Simulation summary

| formula | symmetry | case | theory | result | experiment |
|---|---|---|---|---|---|
| O5PRu | C2/c | - | r²SCAN | calculated least direct gap 0.76 eV | - |
| thallium aluminum chromium fluoride TlAlCrF7 | Cmcm | - | r²SCAN+rVV10 | shear modulus 35 GPa; Young's modulus 87 GPa | - |
| Cr3TeBr6F | P3m1 | - | r²SCAN+rVV10 | density 4.73 g/cm³; energy above competing phases 78 meV/atom; cohesive energy 3.29 eV/atom | - |
| tantalum niobium silicide Ta2NbSi | Pnma | - | GGA-PBE | calculated band gap 0.00 eV | - |
| CaIrZn2 | Cmcm | - | r²SCAN | formation energy -0.39 eV per atom | - |
| sodium thallium zinc sulfide NaTlZn2S4 | R-3m | - | r²SCAN | volume 21.0 Å³ per atom | - |
| BC5La | Pm | - | r²SCAN | volume 11.0 Å³ per atom | - |
| potassium iron iodide KFeI4 | P4/nbm | - | r²SCAN+rVV10 | formation energy -0.77 eV per atom | - |
| strontium lead nickel oxide Sr3PbNiO6 | R-3c | - | r²SCAN | formation energy -2.21 eV per atom | - |
| dipotassium tetrabromozincate | P21/m | - | GGA-PBE | volume 35.9 Å³ per atom | volume = 33.26 Å³/atom (291 K, diffraction) |
| scandium beryllium silicide Sc6Be5Si7 | P-62m | spin polarization neglected | r²SCAN | volume 15.3 Å³ per atom | - |
| ordered Ga0.25Al0.75N | P3m1 | - | r²SCAN, on the structure from r²SCAN | electronic permittivity in r2SCAN 4.47 | - |
| lutetium rhodium germanide LuRhGe | Pnma | - | r²SCAN | density 10.91 g/cm³; energy above competing phases -38 meV/atom; cohesive energy 5.59 eV/atom; states at Fermi level 0.34 per eV per atom | - |
| titanium nickel arsenide TiNi4As2 | P42/mnm | - | r²SCAN | calculated band gap 0.00 eV | - |
| AgBPb2S4 | Amm2 | - | r²SCAN+rVV10 | formation energy -0.43 eV per atom | - |
| lithium manganese nickel germanide LiMnNiGe | F-43m | - | GGA-PBE | formation energy -0.16 eV per atom | - |